Task: estimate the HSE06+D4 result for CaZn3O4 in R3m (-3.6% uniaxial strain along [11-20], other dimensions held).
Answer: calculated lowest direct bandgap 2.492 eV

Q: What does HSE06 give for KLaTi2O6 in P4/mmm (+1.2% biaxial strain in the (001) plane)?
A: The calculated lowest direct bandgap is 3.495 eV.

Task: estimate the PBEsol result for wurtzite GaAs in P63mc.
Answer: calculated lowest direct bandgap 0.354 eV
In experiments on GaAs (F-43m), the band gap is 1.42 eV (300 K, bulk).

Q: What does WC give for Na2MgSn in P63/mmc (+2% uniaxial strain along [0001], other dimensions held) (remark: doubtful: the gap is so narrow that the bands may be crossed or inverted)?
A: The calculated lowest direct bandgap is 0.021 eV.

Task: estimate the PBE+D3(BJ) result for KNaH2O2 in Pm.
Answer: calculated lowest direct bandgap 2.954 eV

Task: estimate the PBEsol result for a 2D sheet of MoS2 (+2.4% biaxial strain in its plane).
Answer: calculated lowest direct bandgap 1.545 eV

Task: estimate the GW (G0W0 from PBE) result for InZnSiN3 in Cc (+2.4% biaxial strain in the (001) plane).
Answer: calculated lowest direct bandgap 2.782 eV

Q: What does HSE06 give for hexagonal antiperovskite SbBa3N?
A: The calculated lowest direct bandgap is 1.520 eV.

Task: estimate the PBE result for LuScTa2O8 in Cm (-2% uniaxial strain along [100]).
Answer: calculated lowest direct bandgap 3.980 eV

Q: What does HSE06@PBE give for SnSi2Ge3 in Cc (+1.5% biaxial strain in the (001) plane)?
A: The calculated lowest direct bandgap is 0.698 eV.

Q: What does HSE06@PBE give for CsKSn2I6 in P4/mmm?
A: The calculated lowest direct bandgap is 0.603 eV.

Task: estimate the HSE06@PBE result for rosiaite-type PbSb2O6 (+0.8% biaxial strain in the (10-10) plane).
Answer: calculated lowest direct bandgap 3.675 eV

Task: estimate the r2SCAN result for CdHgZnS3 in P3m1.
Answer: calculated lowest direct bandgap 0.894 eV

Q: What does PW91 give for InAl2Sb3 in P3m1?
A: The calculated lowest direct bandgap is 0.513 eV.

Task: estimate the HSE06 result for LaScO3 in R-3c (on the lattice of LaAlO3).
Answer: calculated lowest direct bandgap 6.221 eV
In the lab, unstrained LaScO3 (Pnma) shows a band gap of 6.0 eV (onset of optical conductivity).

Q: What does GW (G0W0 from PBE) give for Ga2TeSe in R3m (at 2 GPa)?
A: The calculated lowest direct bandgap is 0.918 eV.
Measurements on GaTe0.5Se0.5 (alloy, monoclinic, C2/m) find a band gap of 1.8 eV (nanostructure, photoluminescence).